Simulation summary

At the PBEsol level, CoGaF6 (R-3) (remark: without LO-TO splitting) shows a highest zone-center phonon frequency of 614 cm⁻¹.
At the r2SCAN level, Ni₂PdCo (R3m, No. 160) (remark: without LO-TO splitting) shows a highest zone-center phonon frequency of 296 cm⁻¹.
At the HSE06 level, InNaK₂F₆ (I4/m, No. 87) (on the lattice of Rb2NaInF6) (remark: without LO-TO splitting) shows a highest zone-center phonon frequency of 490 cm⁻¹.
According to PBEsol, ZnRb₄Sb₂ (R3̄m, No. 166) (remark: without LO-TO splitting) has a highest zone-center phonon frequency of 279 cm⁻¹.
At the r2SCAN+D3(BJ)-ATM level, MoLiRbO₄ (I4̄, No. 82) (remark: without LO-TO splitting) shows a highest zone-center phonon frequency of 932 cm⁻¹.
According to r2SCAN, Ti4ZnInP2 (P-6m2) (remark: without LO-TO splitting) has a highest zone-center phonon frequency of 422 cm⁻¹.
According to HSEsol, In₂Pt (Fm3̄m, No. 225) (+3% shear strain between [110] and [001]) (remark: without LO-TO splitting) has a highest zone-center phonon frequency of 149 cm⁻¹.
At the HSE12+SOC level, ZnNiPtHf (F4̄3m, No. 216) (remark: without LO-TO splitting) shows a highest zone-center phonon frequency of 167 cm⁻¹.
According to PBEsol, HfSe₂ (I4̄2d, No. 122) (remark: without LO-TO splitting) has a highest zone-center phonon frequency of 233 cm⁻¹.
According to PBEsol, Ni₄PdSc (F4̄3m, No. 216) (+1.5% uniaxial strain along [110]) (remark: without LO-TO splitting) has a highest zone-center phonon frequency of 375 cm⁻¹.
At the r2SCAN level, arsenopyrite-type IrN₂ (-1.2% uniaxial strain along [010]) (remark: without LO-TO splitting) shows a highest zone-center phonon frequency of 887 cm⁻¹.
At the r2SCAN level, SnK₂BrI₃ (Immm, No. 71) (remark: without LO-TO splitting) shows a highest zone-center phonon frequency of 106 cm⁻¹.
According to PET-OMat-S+D3(BJ) (machine-learned potential), Se (Cmcm, No. 63) (remark: without LO-TO splitting) has a highest zone-center phonon frequency of 362 cm⁻¹. Experimentally, Se (trigonal, P3121) has a highest zone-centre phonon of 233 cm⁻¹ (vibrational spectroscopy).
At the LDA level, YMg₃ (Pm3̄m, No. 221) (remark: without LO-TO splitting) shows a highest zone-center phonon frequency of 233 cm⁻¹.
At the PBEsol level, tetragonal MoSrO₄ (+4.5% biaxial strain in the (100) plane) (remark: without LO-TO splitting) shows a highest zone-center phonon frequency of 882 cm⁻¹. When unstrained MoSrO4 (I41/a) is measured, the highest zone-centre phonon is 887 cm⁻¹ (powder, Raman).
At the PBE0+SOC level, BaO₃ (Aea2, No. 41) (remark: without LO-TO splitting) shows a highest zone-center phonon frequency of 967 cm⁻¹.
According to PBEsol, ordered Cd₀.₂₅Hg₀.₂₅Zn₀.₅S (P4̄2m, No. 111) (remark: without LO-TO splitting) has a highest zone-center phonon frequency of 303 cm⁻¹.
According to PBEsol, PtTa (Cmcm, No. 63) (+3% biaxial strain in the (010) plane, other dimensions held) (remark: without LO-TO splitting) has a highest zone-center phonon frequency of 164 cm⁻¹.
According to r2SCAN+D3(BJ), Ga4Te3Se (P3m1) (+2.25% shear strain between [0001] and [11-20]) (remark: without LO-TO splitting) has a highest zone-center phonon frequency of 294 cm⁻¹.
At the SevenNet-l3i5 (machine-learned potential) level, Rb3AgTe (P63/m) (remark: without LO-TO splitting) shows a highest zone-center phonon frequency of 166 cm⁻¹.
At the r2SCAN level, CsK3S2 (P-4m2) (remark: without LO-TO splitting) shows a highest zone-center phonon frequency of 184 cm⁻¹.
According to PBEsol, Cd₃STe₂ (Imm2, No. 44) (remark: without LO-TO splitting) has a highest zone-center phonon frequency of 264 cm⁻¹.
At the rVV10 level, W3MoSe8 (P-6m2) (remark: without LO-TO splitting) shows a highest zone-center phonon frequency of 330 cm⁻¹.
At the r2SCAN level, NiMn₅ (P6̄2m, No. 189) (remark: without LO-TO splitting) shows a highest zone-center phonon frequency of 300 cm⁻¹.